1. CdMg3Te4 in #160: DFT-HSE06 computed minimum direct energy gap 2.474 eV [experimental value: CdMg3Te4 (alloy, F-43m): band gap 2.8 eV (film)]
2. CaHfNbIr2 in #119: DFT-PBEsol elastic constant C33 215.2 GPa, elastic constant C44 39.06 GPa, Drude plasma energy ħω_p averaged over directions 3.281 eV, intraband plasma frequency ωp (E ∥ ab) 3.270 eV, unscreened plasma frequency along c 3.303 eV, bulk resistivity × MFP, directional mean 18.76 10⁻¹⁶ Ω m²
3. vanadium diphosphide (VP2) in #12, ε_[001] = +0.8%, uniaxial: PET-MAD-S 1.6 (machine-learned potential) lowest zone-center optical phonon frequency (negative if imaginary) 219.3 1/cm
4. K2AgCuTe2 in #187: PBEsol+D3(BJ) (remark: doubtful: it relaxed to a cell whose proportions differ from the given one's by over 8%) cell volume per atom 27 Å^3/atom
5. La4Te3SeS2 in Pm: HSE06+D3(BJ) computed electronic band gap 1.5 eV
6. K3AgBr2 in #139: MS0 hole conductivity effective mass (directional harmonic mean) 2.695 mₑ
7. InAl2P3 in #119: PET-OMAD-S (machine-learned potential) bulk modulus 77 GPa
8. B1 lead(II) telluride, ε_[110] = +0.75%, uniaxial: DFT-HSE06 computed electronic band gap 1.2 eV [experimental value: unstrained PbTe (rock salt, Fm-3m): band gap 0.32 eV (300 K, earlier experiment)]
9. Zr2NiGe in #11: DFT-r2SCAN formation energy from the elements -0.7 eV/atom
10. antimony sulfide (Sb2S3) in #14: HISS+SOC computed minimum direct energy gap 2.567 eV [experimental value: Sb2S3 (Pnma): smallest direct gap 1.72 eV (single crystal, optical absorption)]
11. TiMoC in #8: DFT-r2SCAN cell parameter a 5.241 Å, unit cell dimension b 9.055 Å, lattice parameter c 4.755 Å, density 6.881 g/cc, average distance from each atom to its closest neighbor 2.097 Å, β (conventional cell) 90.34 deg
12. Ir5Ni in #123: PET-OMat-S (machine-learned potential) lowest zone-center optical phonon frequency (negative if imaginary) 77.15 1/cm